Computed values

compound & symmetry & system & functional & remark & result & experiment \\
\hline
trigonal CdZnTe$_{2}$ & P3m1, No. 156 & - & PET-OMAD-S (machine-learned potential) & - & elastic stiffness constant C$_{44}$ 14.88 GPa & - \\
orthorhombic SiGe & Pmma, No. 51 & - & PBEsol & - & lattice parameter a 3.926 Å; b 3.935 Å; length of lattice vector c 5.552 Å; crystal density 3.900 g/cm^3; ⟨d$_{NN}$⟩ 2.388 Å; minimum first-shell distance around Ge 2.407 Å & - \\
monoclinic FeZnAsCl & Cm, No. 8 & +1.2% biaxial strain in the (001) plane & PBE+D3(BJ) & - & first-shell Cl bond distance (max.) 2.752 Å; (001) out-of-plane strain -1.624 % & - \\
SnSiO4 & C2 & at 4 GPa & PBEsol & - & volume per atom 15 Å3/atom & - \\
cubic AlB$_{3}$P$_{4}$ & P-43m, No. 215 & +4.5% uniaxial strain along [111], other dimensions held & PBE & - & effective mass of electrons 0.36 m_0 & - \\
hexagonal CrWN$_{2}$ & P-6m2, No. 187 & -0.5% biaxial strain in the (0001) plane & PBEsol & doubtful & average in-plane normal stress (+ tensile, − compressive) -3.646 GPa & - \\
orthorhombic Pt$_{2}$GaBi & Pmmn, No. 59 & -2% biaxial strain in the (001) plane & SCAN & - & density of electronic states g(E) within roughly 0.2 eV on either side of the Fermi level 0.372 states/eV per atom & - \\
rutile TaO$_{2}$ & - & - & PBEsol & doubtful: it includes the strain energy of another functional's geometry & formation enthalpy -2.6 eV/atom & - \\
δ-WN & - & - & r²SCAN+rVV10 & - & volume per atom 10 Å3/atom & volume = 10.23 Å³/atom (diffraction) \\
rock-salt GeSe & Fm-3m & - & LDA & - & energy difference ΔE with respect to the Pnma phase -16.28 meV per atom; Voigt–Reuss–Hill shear modulus 53.95 GPa; isotropic Young's modulus in the Voigt–Reuss–Hill (VRH) scheme 128.8 GPa; isotropic Poisson ratio (VRH) 0.194; aggregate compressional wave velocity V$_{P}$ 4.872 km s⁻¹; aggregate shear-wave velocity V$_{S}$ 3.001 km s⁻¹ & - \\
tetragonal YGaAl$_{2}$N$_{4}$ & P-42m, No. 111 & - & SevenNet-0+D3(BJ) (machine-learned potential) & - & Voigt–Reuss–Hill shear modulus 57.53 GPa; isotropic Young's modulus in the Voigt–Reuss–Hill (VRH) scheme 154.6 GPa; elastic stiffness constant C$_{11}$ 210.7 GPa; elastic stiffness constant C$_{12}$ 139.0 GPa; elastic stiffness constant C$_{13}$ 140.3 GPa; elastic stiffness constant C$_{33}$ 227.2 GPa & - \\
alpha-cristobalite SiO$_{2}$ & - & - & PET-OMAD-S+D3(BJ) (machine-learned potential) & - & volume per atom 14 Å3/atom & volume = 14.11 Å³/atom (10 K, diffraction) \\
MgAl2S4 & Fd-3m & +0.5% biaxial strain in the (001) plane & PBEsol & - & volume per atom 19 Å3/atom & unstrained MgAl2S4 (Pnma): volume = 19.10 Å³/atom (diffraction) \\
MoPtS$_{2}$Te$_{2}$ & - & nanosheet & PBE & - & ⟨d$_{NN}$⟩ 2.509 Å; vertical distance between the top and bottom atoms 3.682 Å; lattice parameter a 3.485 Å; b 6.020 Å; average nearest-neighbor distance at the 6-coordinate Mo site 2.591 Å & - \\
InGaAl2N4 & P-4m2 & - & PBE & - & static relative permittivity 10 & - \\
GaBNSb & P3m1 & - & r²SCAN+rVV10 & - & formation enthalpy 0.0 eV/atom & - \\